compound, symmetry, case, method, remark, calculated band gap [eV], measured
Al3BN2P2, P-4m2, -, sX-LDA, -, 0.72, -
cubic ZrNiCuAl, F4̄3m, (001)-plane biaxial strain: -0.75%, DFT (r2SCAN), -, 0.00, -
rhombohedral FrYSe₂, R3̄m, -0.8% strain applied along the [112̄0] axis, ωB97X, -, 7.04, -
monoclinic Sn₂Si₅Ge, Pm, -, hybrid DFT (HSE06), -, 0.60, -
Cu2HgSiSTe2Se, Cm, +3.6% shear strain between [001] and [010], hybrid DFT (HSE06), -, 1.07, -
monoclinic Pb₂Zn₂SSe₃, Pm, -, hybrid DFT (HSE06), -, 0.43, -
monoclinic Sr₄ZnCdAs₄, Cm, -, PBEsol0, -, 1.78, -
tetragonal Ca₃ZnN₂O, P4/mmm, -, r2SCANh, -, 1.45, -
orthorhombic Co₄HfTaSi₄, Cmmm, -, r2SCAN+rVV10, -, 0.00, -
cubic NbN, Pm3̄m, at the lattice parameters of NbO, hybrid DFT (HSE06), -, 0.00, "unstrained NbN (Fm-3m): band gap = 0 eV (a metal, no gap)"
rhombohedral Ge₅SSe₃Te, R3m, at 1.5 GPa, HSEsol+SOC, -, 0.48, -
BaVN3, Cmcm, at 4 GPa, hybrid DFT (HSE06), doubtful, 0.36, -
trigonal KYSe₂, P3̄m1, -, LDA+SOC, -, 1.71, -
cubic Y₃AlN, Pm3̄m, -, r2SCAN+rVV10, -, 0.00, -
KLi2Bi, Pmmn, -, hybrid DFT (HSE06), -, 0.77, -
Zr2GaP, R-3m, -, HSE12, -, 0.00, -
GeSi5, I-4m2, -, SCAN0, -, 1.87, -
tetragonal MgScNO, P4/mmm, -, vdW-DF3-opt1, -, 0.83, -
Hg4S3Te, P-4m2, on the lattice of Cd4S3Te, SCAN, -, 0.00, -
orthorhombic Co₃Pd, Immm, -, GAM, -, 0.00, -
double half-Heusler Ti₂Ni₂InSb, -, -, GW (G0W0 from r2SCAN), -, 0.84, -
trigonal ZnS, P3m1, (101̄0)-plane biaxial strain: -1%, DFT-LDA, -, 2.12, unstrained ZnS (phase not stated): band gap = 3.6 eV (300 K)
monoclinic NaSr₂AcTe₂Se₂, P2/m, "+3% [010] uniaxial strain, lateral dimensions fixed", optB86b-vdW, -, 1.38, -
orthorhombic La₂S₃, Pnma, -, hybrid DFT (HSE06), -, 1.74, La2S3 (phase not stated): band gap = 2.77 eV